Simulation summary

| formula | space group | case | method | remark | result | lab value |
|---|---|---|---|---|---|---|
| olivine-type Mg2SnS4 | - | +2.4% uniaxial deformation along [010] | PBE | - | average electron effective mass 0.28 m0 | - |
| PtPdSi2 | Pmc21 | +3.6% biaxial strain in the (010) plane | r²SCAN | - | distance from silicon to the furthest atom in its first coordination sphere 2.933 angstrom; perpendicular strain ε⊥ along the (010) normal -3.303 % | - |
| In2AsSb | P3m1 | - | MACE-MPA-0 (machine-learned potential) | - | formation energy from the elements -0.2 eV atom⁻¹ | - |
| Cs2NaAlCl6 | Fm-3m | - | PBEsol | - | GH 13.93 GPa; Young's modulus E in the Hill approximation 34.98 GPa; C11 44.13 GPa; C12 13.70 GPa; C44 13.14 GPa | - |
| rhombohedral Sb | R-3m | started as R-3m | r2SCAN+SOC | - | theoretical energy gap 0.0 eV | Sb (amorphous): band gap 0.1 eV |
| alpha-CsPbI3 | Pm-3m | - | PBE | - | mean atomic volume 53 Å3/atom | CsPbI3 (Pnma): volume 47.46 Å³/atom (295 K, diffraction) |
| Ca3Cu2O4Cl2 | I4/mmm | uniaxially strained by +2.4% along [001], zero transverse strain | LDA | - | D(E) averaged from about 0.4 eV below to about 0.4 eV above EF 0.141 states/eV per atom | - |
| AuBr | F-43m | - | PBEsol | - | mass per unit volume 8.108 g cm⁻³; average nearest-neighbor distance 2.641 angstrom; a-axis length 6.098 angstrom; mean Au-site bond distance (CN = 4) 2.641 angstrom | AuBr (phase not stated): density 7.9 g/cm³ |
| Mg2CdZnS4 | Pm | +2.25% biaxial strain in the (010) plane | PBE | - | average electron effective mass 0.19 m0 | - |
| Mo6AgPt | Pm-3 | - | PBE | - | D(E) averaged from about 0.2 eV below to about 0.2 eV above EF 0.787 states/eV per atom | - |
| ZnAl | R-3m | (0001) plane strained biaxially by +2% | PBE+D3 | without LO-TO splitting | highest phonon wavenumber at q = 0 (without LO–TO splitting) 304 cm⁻¹ | - |
| In2ScGaO6 | R3 | -1.6% uniaxial deformation along [11-20] | PET-OMat-S (machine-learned potential) | - | E_strain 1.891 meV/atom; stress along the uniaxial loading direction (positive for tension) -3.069 GPa | - |
| SnZn4SeTe4 | Cm | - | PBEsol | - | mean atomic volume 26 Å3/atom | - |
| WMoN2 | Pmma | -1.2% biaxial strain in the (010) plane | PET-OMat-S (machine-learned potential) | - | mean atomic volume 10 Å3/atom | - |
| InGaAl2Sb4 | Pm | -1.5% uniaxial deformation along [001] | PBE0@PBE | - | theoretical smallest valence-to-conduction band gap at the same k-point 1.352 eV | - |
| PbSn2C3 | P3m1 | - | PBE | - | mean atomic volume 18 Å3/atom | - |
| NbWMoS6 | Cm | (010) plane strained biaxially by -1.5% | LDA | - | D(E) averaged from about 0.2 eV below to about 0.2 eV above EF 0.325 states/eV per atom | - |
| CsLiTa2O6 | Amm2 | - | MACE-MPA-0+D3(BJ) (machine-learned potential) | - | mean atomic volume 13 Å3/atom | - |
| Pb2BiTaO6 | P4/mmm | - | PBE | - | a-axis length 4.274 angstrom; unit-cell edge length c 8.579 angstrom; mass per unit volume 9.540 g cm⁻³; average nearest-neighbor distance 2.246 angstrom | - |
| K2PtBr6 | Fm-3m | at a pressure of 2 GPa | HSE06@PBE | - | theoretical smallest valence-to-conduction band gap at the same k-point 1.675 eV | - |
| Ti2RuCu | P4mm | - | PET-OMat-S (machine-learned potential) | - | GH 60.89 GPa; Young's modulus E in the Hill approximation 161.1 GPa; C11 203.7 GPa; C12 135.5 GPa; C13 119.5 GPa; C33 209.3 GPa | - |
| wurtzite BeTe | P6_3mc | (0001) plane strained biaxially by -1.5% | GFN1-xTB (tight binding) | - | mean atomic volume 21 Å3/atom | - |
| Na2LiF3 | P-3m1 | (0001) plane strained biaxially by -2% | PET-OMAD-S (machine-learned potential) | - | wavenumber of the lowest-lying optical phonon at the Brillouin zone centre (negative if imaginary) 133.1 cm⁻¹ | - |
| 3R-MoS2 | R3m | - | SevenNet-l3i5+D3(BJ) (machine-learned potential) | - | wavenumber of the lowest-lying optical phonon at the Brillouin zone centre (negative if imaginary) 249.0 cm⁻¹ | - |
| L10 NiFe | P4/mmm | - | RPBE | - | magnetization M 1.7 μB/atom | Fe0.5Ni0.5 (alloy, Fm-3m): saturation moment per atom 1.56 μB (single crystal, 300 K, disordered, volume magnetization) |
| YIn2AlO6 | R3 | +0.8% uniaxial strain along [0001] | SCAN | - | directionally averaged hole effective mass (harmonic mean) 2.297 m0; E_strain 0.369 meV/atom; stress along the uniaxial loading direction (positive for tension) 1.520 GPa | - |
| Co3Ni3Sn4S4 | Cm | (001) plane strained biaxially by -1.6% | PET-OMat-S (machine-learned potential) | - | E_strain 4.025 meV/atom; average in-plane normal stress (+ tensile, − compressive) -2.593 GPa | - |
| rock salt AgCl | - | (111) in-plane biaxial strain of +2.4%, no out-of-plane cell relaxation | WC+SOC | doubtful | directionally averaged hole effective mass (harmonic mean) 0.732 m0 | - |
| rock salt AlN | - | - | GW (G0W0@PBE) | - | theoretical smallest valence-to-conduction band gap at the same k-point 7.048 eV | AlN (F-43m): smallest direct gap 5.93 eV (film, spectroscopic ellipsometry) |
| Sc3GaAs4 | P3m1 | - | MACE-MPA-0 (machine-learned potential) | doubtful | K0 58 GPa | - |
| La2YLuO6 | Pm | lattice fixed to that of La2YScO6 | B3LYP | - | theoretical energy gap 5.0 eV | - |
| InBi | P63mc | - | PBEsol | without LO-TO splitting | highest phonon wavenumber at q = 0 (without LO–TO splitting) 152 cm⁻¹ | - |